Calculated properties

We ran DFT (r2SCAN) on CaBC5 (Amm2) and found that its E_form is -0.22 eV/atom.

We ran DFT (r2SCAN) on ordered Na0.5Li0.5Hg (P4/mmm) and found that its E_form is -0.31 eV/atom.

When Tl2BH4Br (R3m) is calculated with r2SCAN+rVV10, the E_form is -0.27 eV/atom.

We ran r2SCAN+rVV10 on boron sulfide (P-6c2) and found that its E_form is -0.45 eV/atom. In the lab, B2S3 (phase not stated) shows a formation enthalpy of -240.6 kJ/mol, or -0.4987 eV/atom (298 K).

When CuNbTi2 (Fm-3m) is calculated with DFT (r2SCAN), the E_form is 0.04 eV/atom.

We ran DFT (r2SCAN) on ordered BSe0.5S0.5 (R-3m) and found that its E_form is -0.32 eV/atom.

We ran r2SCAN+D4 on 1T-silicon ditelluride and found that its E_form is 0.04 eV/atom.

We ran optB86b-vdW on TiLuO3I (C2/m) and found that its E_form is -2.98 eV/atom.

When copper(II) fluoride (Pbca) is calculated with DFT (r2SCAN), the E_form is -1.82 eV/atom. In the lab, CuF2 (P21/c) shows a formation enthalpy of -544 kJ/mol (298 K, thermochemical tables).

We ran r2SCAN+D4 on copper(I) sulfate (P-42_1c) and found that its E_form is -0.96 eV/atom. Experimentally, Cu2SO4 (Fddd) has a formation enthalpy of -179.6 kcal/mol, or -1.113 eV/atom (298 K).

We ran r2SCAN+rVV10 on Zn2Sr2Rb2Te7 (C2/m) and found that its E_form is -1.08 eV/atom.

We ran r2SCAN+rVV10 on FeNaSe2 (I-42d) and found that its E_form is -0.73 eV/atom.

We ran DFT (r2SCAN) on Au8PbSi (P-42m) and found that its E_form is 0.13 eV/atom.

We ran r2SCAN+rVV10 on half-Heusler YPdBi (F-43m) and found that its E_form is -1.05 eV/atom.

When BaAcAgO3 (R3m) is calculated with DFT (r2SCAN), the E_form is -2.45 eV/atom.

When CeCs2Br6 (P-3m1) is calculated with r2SCAN+rVV10, the E_form is -1.99 eV/atom.

When LiNi4Sn5 (P-6m2) is calculated with DFT (r2SCAN), the E_form is -0.21 eV/atom.

We ran DFT (r2SCAN) on Li8GeO6 (P63cm) and found that its E_form is -2.08 eV/atom.

When platinum digermanide (Pnnm) is calculated with DFT (r2SCAN), the E_form is -0.32 eV/atom.

We ran DFT (r2SCAN) on Mo2ScB6 (R-3m) and found that its E_form is -0.64 eV/atom.

We ran optB86b-vdW on Zn2P2S6 (C2/m) and found that its E_form is -0.45 eV/atom.

We ran DFT (r2SCAN) on AlTi2C MAX phase (P6_3/mmc) and found that its E_form is -0.79 eV/atom.

We ran DFT (r2SCAN) on PtLiO2 (C2/m) and found that its E_form is -1.00 eV/atom.

We ran DFT (r2SCAN) on InNa4KO4 (P-42m) and found that its E_form is -1.37 eV/atom.